Simulation summary

According to HSE06@PBE, rocksalt BaO has a calculated E_g (direct) of 3.513 eV. Experiment gives BaO (Fm-3m) a smallest direct gap of 3.98 eV (NaCl type, single crystal, 2 K, direct gap at X point).

According to DFT-LDA, Ge2SbScTe5 (P3m1) (+1.2% biaxial strain in the (0001) plane) has a mean atomic volume of 28.2 A^3/atom.

At the GGA-PBEsol level, TiMoN2 (P-6) (-1.5% uniaxial strain along [1-100]) shows a cell parameter along the c axis of 5.541 Å, a crystallographic density D_x of 7.033 g/cc, an average nearest-neighbor distance of 2.000 Å, a d_min(Mo–first shell) of 1.957 Å, a maximum first-shell bond length around molybdenum of 2.096 Å and a ⟨ε_⊥⟩ of 0.396 %.

At the GGA-PBE level, FeMoPBi (P3m1) (+3.38% shear strain between [0001] and [1-100]) (remark: doubtful: it includes the strain energy of another functional's geometry) shows an energy relative to the unstrained structure of 5.146 meV per atom.

At the GGA-PBE level, bcc Fe (Im-3m) shows a Debye characteristic temperature from elastic data of 465.9 K. As measured, it has a Debye temperature of 467 K (α, bulk).

At the GGA-PBE level, hexagonal ordered Cd0.5Zn0.5 (P-6m2) shows a density of electronic states g(E) within roughly 0.2 eV on either side of the Fermi level of 0.274 states/eV per atom, a ⟨v_F⟩ of 12.27 10⁵ m/s, a shear modulus (VRH average) of 10.28 GPa, a Young's modulus E in the Hill approximation of 28.78 GPa, a single-crystal elastic constant C11 of 83.37 GPa and a single-crystal elastic constant C12 of 53.07 GPa.

At the rev-vdW-DF2 level, hexagonal BAs (P63/mmc) (under 3 GPa) shows a single-crystal elastic constant C44 of 10.65 GPa and a VRH Poisson's ratio of 0.260. Measurements on BAs (cubic, F-43m) at ambient pressure find a Poisson's ratio of 0.22.

At the GGA-PBE level, Ni7Pd (Fm-3m) shows a density of electronic states g(E) within roughly 0.2 eV on either side of the Fermi level of 1.672 states/eV per atom, a spin polarization near the Fermi level of -81.17 % and a highest spin moment of any atom of 0.758 μ_B.

At the GGA-PBEsol level, In2ScAlO6 (I4/m) (at 4 GPa) (remark: doubtful) shows a directionally averaged hole effective mass (harmonic mean) of 1.004 m_0.

According to GGA-PBEsol, monoclinic ordered In0.875Ga0.125As0.75Sb0.25 (Pm) (+1.6% (100) biaxial strain) has a mean atomic volume of 29.6 A^3/atom.

According to DFT-LDA, orthorhombic Pb2BiTaO6 (Pmm2) (under 3 GPa) has a calculated band gap of 1.03 eV.

At the PET-OMat-S (machine-learned potential) level, monoclinic Al2SbBi (Pm) (Pm-type order, 44% pairs of dissimilar atoms) shows a K_0 of 44 GPa.

According to GGA-PBE, orthorhombic ordered LiCaSb0.5As0.5 (Pmm2) has a mean atomic volume of 23.9 A^3/atom.

At the non-SCC DFTB+LJ (tight binding) level, h-BN (-1.5% (0001) biaxial strain) shows an average electron effective mass of 0.54 m_0.

According to GGA-PBE, CdZnSeTe (R3m) has a density of electronic states g(E) within roughly 0.2 eV on either side of the Fermi level of 0.324 states/eV per atom and a ⟨v_F⟩ of 5.322 10⁵ m/s.

At the PBE+U level, orthorhombic Rb4CoVO6 (Amm2) shows a highest spin moment of any atom of 2.950 μ_B.

At the PET-OMAD-S (machine-learned potential) level, tetragonal ordered Sn0.1Si0.4Ge0.5 (I-4m2) shows a single-crystal elastic constant C44 of 44.07 GPa, a VRH Poisson's ratio of 0.273, a H_V (empirical estimate) of 5.575 GPa, a longitudinal sound velocity v_l (polycrystalline) of 5.196 km/s, a transverse elastic wave velocity in the polycrystal of 2.903 km/s and a Debye characteristic temperature from elastic data of 340.7 K.

According to GGA-PBEsol, wurtzite Si0.5Ge0.5 has a ΔE relative to Cc of 16.71 meV per atom.

According to MACE-MPA-0 (machine-learned potential), monoclinic ordered Sc0.375In0.25Al0.375N (Cm) has an E_form of -1.02 eV per atom.

At the r²SCAN level, trigonal CsTlTiCl6 (P3m1) shows a calculated E_g (direct) of 2.534 eV.

According to WC, an ultrathin sheet of ReSSe (with the lattice vectors of WSSe) has a magnetization M of 0.00 μ_B/atom.

At the GGA-PBEsol level, trigonal ordered ZnS0.5Se0.5 (P3m1) (-1.5% [11-20] uniaxial strain) shows a directionally averaged hole effective mass (harmonic mean) of 0.359 m_0, an energy relative to the unstrained structure of 1.360 meV per atom and a uniaxial stress σ (positive in tension) of -1.306 GPa.

At the vdW-DF-cx level, ThO2 (Fm-3m) shows a calculated band gap of 4.44 eV. Measurements on it find a band gap of 5.4 eV (fluorite (cubic), single crystal, spectroscopic ellipsometry).

At the r²SCAN level, hexagonal MoSiC2 (P63mc) shows a density of electronic states g(E) within roughly 0.2 eV on either side of the Fermi level of 0.400 states/eV per atom.

According to GGA-PBEsol, B2 AgZn (-2% (001) biaxial strain) has a density of electronic states g(E) within roughly 0.2 eV on either side of the Fermi level of 0.243 states/eV per atom and a ⟨v_F⟩ of 14.13 10⁵ m/s.

At the SevenNet-0 (machine-learned potential) level, tetragonal CePbCuO4 (I4mm) shows a shear modulus (VRH average) of 23.13 GPa, a Young's modulus E in the Hill approximation of 57.91 GPa, a single-crystal elastic constant C11 of 156.6 GPa, a single-crystal elastic constant C12 of 89.52 GPa, a single-crystal elastic constant C13 of 7.94 GPa and a single-crystal elastic constant C33 of 18.36 GPa.

According to GGA-PBEsol, BaSnTi2O6 (Imm2) has an E_form of -2.80 eV per atom.

According to PET-OMAD-S (machine-learned potential), Hf2TiN3 (P-3m1) (+4.5% biaxial strain in the (0001) plane) has an energy relative to the unstrained structure of 49.44 meV per atom and an average in-plane stress (tensile positive) of 16.59 GPa.

At the GGA-PBEsol level, AgCuSn (P3m1) shows a density of electronic states g(E) within roughly 0.2 eV on either side of the Fermi level of 0.327 states/eV per atom.

According to GGA-PBE, fluorite MgF2 (Fm-3m) (-3% [110] uniaxial strain) has a mean atomic volume of 10.3 A^3/atom. Experiment gives unstrained MgF2 (P42/mnm) a volume of 10.73 Å³/atom (diffraction).

At the GGA-PBEsol level, orthorhombic LuVHg (Fmm2) (-2% (010) biaxial strain) shows a mean atomic volume of 19.6 A^3/atom.

At the r²SCAN level, orthorhombic ordered GaP0.5As0.25Sb0.25 (Amm2) (+3% [100] uniaxial strain) shows a mean atomic volume of 23.3 A^3/atom.